Simulation summary

Within PBE, ordered Ge0.25Si0.75C [Cm, No. 8] (+2% biaxial strain parallel to (001), zero out-of-plane strain) is found to have a DOS within ~0.2 eV of EF of 0.161 states/eV per atom, a strain energy Es of 9.680 meV per atom and a direction-averaged in-plane stress σip (positive for tension) of 6.580 GPa.
Within rigid-ion Morse (force field), ordered Mg0.4Zn0.6O [I-4m2, No. 119] is found to have a C44 of 63.59 GPa, a ν (Hill average) of 0.385, a longitudinal sound velocity vl (polycrystalline) of 6.366 km/s, a transverse elastic wave velocity in the polycrystal of 2.756 km/s and an elastic Debye temperature θD of 406.6 K.
Within PBE, O6 Sr2 Ta1 Ti1 [P4/mmm, No. 123] is found to have a unit-cell parameter a of 4.011 Å, a c lattice constant of 8.034 Å, a volumetric mass density of 6.423 g/cc, a mean NN distance of 2.149 Å, a smallest first-neighbour distance of strontium of 2.727 Å and a maximum distance from Sr to its first-shell neighbors of 2.955 Å.
As1 B1 [P6_3/mmc, No. 194] was studied in r2SCAN+rVV10, where its volume equals 18 Å^3/atom. In the lab, As1 B1 (F-43m) shows a volume of 13.63 Å³/atom (diffraction).
Within HSE06@PBE, Ga4 In4 S3 Se5 [P3m1, No. 156] (under +4.5% shear between [1-100] and [0001]) (remark: doubtful: the step to a band edge, which was taken from another method's bands, may not hold here) is found to have a calculated band gap Eg of 1.2 eV.
Within PBEsol, ordered MoSi0.5Ge1.5 [Pm, No. 6] (+2% equibiaxial strain in (001)) is found to have a calculated band gap Eg of 0.0 eV.
Within revPBE, a sheet of S2 W1 (+3% in-plane biaxial strain) is found to have a frequency of the lowest Γ-point optical mode (negative values denote imaginary frequencies) of 274.2 cm-1.
Within PET-OMat-S (machine-learned potential), Na2FeO4 [Cmcm] (-0.8% biaxial strain in the (001) plane) (remark: without LO-TO splitting) is found to have a highest-frequency Γ mode without LO–TO splitting of 862 cm-1.
ordered GeS0.25Se0.75 [Pm, No. 6] (under an applied pressure of 3 GPa) was studied in HSE06, where its calculated minimum direct energy gap equals 1.398 eV.
Within PBEsol, ordered GaP0.375As0.625 [R3m, No. 160] is found to have an electron effective mass of 0.06 m_e.
Within r²SCAN, HfTiN2 [P-6m2] is found to have a volume of 11 Å^3/atom.
Within PET-OMat-S (machine-learned potential), Os1 Pt2 [Immm, No. 71] is found to have a ΔHf of 0.1 eV/atom.
Within r²SCAN, Al1 Cu1 [Pm-3m, No. 221] is found to have a volume of 13 Å^3/atom. When Al1 Cu1 (C2/m) is measured, the volume is 14.03 Å³/atom (diffraction).
Within LDA, Al1 Hf2 K1 O6 [Amm2, No. 38] (remark: doubtful) is found to have an orientationally averaged effective hole mass (harmonic average) of 2.049 m_e.
Within r²SCAN, Co3 Ge1 Pd1 Si1 [Pm, No. 6] is found to have a total magnetic moment per atom of 0.5 Bohr magnetons per atom.
Within PBE, K2BrI [P4/mmm] (remark: doubtful) is found to have an orientationally averaged effective hole mass (harmonic average) of 0.934 m_e.
Fe1 Mn1 Te2 [P-3m1, No. 164] (-1% uniaxial deformation along [0001]) was studied in LDA, where its total magnetic moment per atom equals 1.3 Bohr magnetons per atom.
B5 In1 P6 [P-62m, No. 189] (under an applied pressure of 2 GPa) was studied in PBE+D3(BJ), where its volume equals 16 Å^3/atom.
Within PBEsol, C2 Hf1 Ta1 [P4/mmm, No. 123] is found to have a bulk modulus K of 301 GPa.
C1 N1 Ru1 W1 [Pmn2_1, No. 31] was studied in revPBE, where its DOS within ~0.2 eV of EF equals 0.401 states/eV per atom.
chalcopyrite CuGaSe2 [I-42d, No. 122] (under an applied pressure of 6 GPa) was studied in revPBE+D3(BJ), where its volume equals 20 Å^3/atom. Measurements on CuGaSe2 (I-42d) at ambient pressure find a volume of 21.76 Å³/atom (293 K, diffraction).
Within AM05, I1 Na1 O4 [I4_1/a, No. 88] (+2.4% strain along the [110] axis, no transverse cell relaxation) is found to have a calculated band gap Eg of 2.0 eV.
Within PBEsol, ordered Cd0.5Hg0.5S [P-4m2, No. 115] (-1.5% equibiaxial strain in (001)) (remark: without LO-TO splitting) is found to have a highest-frequency Γ mode without LO–TO splitting of 285 cm-1.
K1 La1 O6 Sr1 Te1 [F-43m, No. 216] was studied in PBE+D3 (remark: doubtful: it includes the strain energy of another functional's geometry), where its ΔHf equals -2.0 eV/atom.
Within PBEsol, cubic CsPbBr3 [Pm-3m] (at 1.5 GPa) is found to have a volume of 38 Å^3/atom. As measured, CsPbBr3 (Pm-3m) at ambient pressure has a volume of 40.45 Å³/atom (diffraction).
Hf1 K1 La1 O6 Ti1 [F-43m, No. 216] was studied in HSEsol, where its calculated minimum direct energy gap equals 3.827 eV.
Within r²SCAN, Ga2 Se4 Sr1 [Cccm, No. 66] (+2.4% equibiaxial strain in (010)) is found to have a volume of 28 Å^3/atom.
Mo7 Ti1 [C2/m, No. 12] (-3% strain along the [001] axis, no transverse cell relaxation) was studied in LDA, where its calculated band gap Eg equals 0.0 eV.
Within PBE, ordered Cr4Ge0.5Si6.5 [Cm, No. 8] is found to have a ΔHf of -0.2 eV/atom.
Within PBE, α-Si3N4 (+1% biaxial strain parallel to (0001), zero out-of-plane strain) is found to have an electron effective mass of 0.57 m_e. Experimentally, Si3N4 (amorphous) has an electron mass of 0.5 m_e (film, approximate value).
tetragonal BiOCl was studied in PBE, where its ΔHf equals -1.3 eV/atom. Experimentally, it has a formation enthalpy of -369 kJ/mol, or -1.27 eV/atom (tetragonal).
Within PBEsol, SnSi2Ge3 [C222] is found to have a volume of 24 Å^3/atom.